Computed values

Compound; Space group; Case; Functional; Remark; Result; expt.
CrInAl2; I4/mmm; -; r2SCAN; -; "density of states within about 0.4 eV of the Fermi level 0.288 states/eV per atom; largest spin moment on one atom 3.003 μB"; -
Pb2Ge4SeTe5; C2/m; -; SevenNet-0 (machine-learned potential); -; lowest optical phonon at the zone centre (negative if imaginary) -53.21 cm⁻¹; -
CaInF6; Fm-3m; -; PET-MAD-S 1.6 (machine-learned potential); -; "shear modulus (Hill average) 19.00 GPa; Young's modulus (Hill average) 51.20 GPa; elastic constant C11 135.3 GPa; elastic constant C12 16.23 GPa; elastic constant C44 6.58 GPa; Poisson's ratio (Hill average) 0.347"; -
Nb2Zr2Se7Te; Pm; -; PBEsol+DMFT; -; "largest lasting moment of a d shell in the paramagnet 0.253 μB; largest instantaneous moment of a d shell 1.726 μB; mass enhancement of the quasiparticles 1.117"; -
NiTlS; C2/m; -; PET-OMat-S (machine-learned potential); -; bulk modulus 19 GPa; -
NbMoC2; P-6m2; -; HSE06; -; volume 11 Å³/atom; -
TaCo4Cu; F-43m; (001)-plane biaxial strain: +4.5%; PBEsol; -; "density of states within about 0.2 eV of the Fermi level 1.341 states/eV per atom; spin polarisation near the Fermi level -54.37 %; largest spin moment on one atom 0.881 μB; magnetocrystalline anisotropy (positive for an easy axis) 0.046 meV/atom; magnetocrystalline anisotropy per volume (positive for an easy axis) 0.608 MJ/m³; orbital moment of the most magnetic element 0.069 μB"; -
Nb3Ru; Cmcm; (001)-plane biaxial strain: +3%; r2SCAN+rVV10; -; density of states within about 0.2 eV of the Fermi level 0.573 states/eV per atom; -
Mn2FeAl2B2; Cmmm; -; PBEsol; -; density of states within about 0.2 eV of the Fermi level 0.567 states/eV per atom; -
ordered Sn2HgS1.5Te1.5; Pm; external pressure of 1 GPa; HSEsol; -; calculated band gap 0.8 eV; -
Al5PSb4; I-4; at 1.5 GPa; r2SCAN; doubtful; mean electron effective mass 0.33 m_e; -
NbCr8; I4/mmm; -; PET-OMat-S (machine-learned potential); -; bulk modulus 206 GPa; -
RuCoCu2Al2; Fmm2; -; HSE06; -; "density of states within about 0.2 eV of the Fermi level 0.196 states/eV per atom; spin polarisation near the Fermi level -7.75 %; largest spin moment on one atom 2.348 μB"; -
L10 PtFe; P4/mmm; -; OFR2; not the ground state; volume 14 Å³/atom; volume = 13.80 Å³/atom (diffraction)
ordered Cd0.6Hg0.2Zn0.2S; R3m; -; SevenNet-0 (machine-learned potential); -; formation energy -0.6 eV/atom; -
ordered Cd0.5Zn0.5S0.5Se0.5; P63mc; -; HSE06; -; formation energy -0.8 eV/atom; -
Ba2Cu2BiSbF2; P4mm; -; HSE06; -; density of states within about 0.2 eV of the Fermi level 0.249 states/eV per atom; -
C16H28CuN2O2; C2/c; (100)-plane biaxial strain: -1.5%; mBEEF; -; largest spin moment on one atom 0.629 μB; -
CuWSe4; P2/c; -; PBEsol; -; lowest optical phonon at the zone centre (negative if imaginary) -78.30 cm⁻¹; -
MnFe4; C2/m; (001)-plane biaxial strain: +1.2%; PBEsol; -; net magnetic moment 1.9 μB/atom; -
Cs2YScO4; P-3m1; -; LDA; -; mean electron effective mass 0.46 m_e; -
NaBaLaBr6; P3; -1% biaxial strain in the (0001) plane; M08-HX; -; calculated band gap 7.3 eV; -
Ni5SnAs2; Immm; -; r2SCAN; -; density of states within about 0.2 eV of the Fermi level 0.642 states/eV per atom; -
V7Cr6; R-3m; -; PBEsol; -; density of states within about 0.4 eV of the Fermi level 1.021 states/eV per atom; -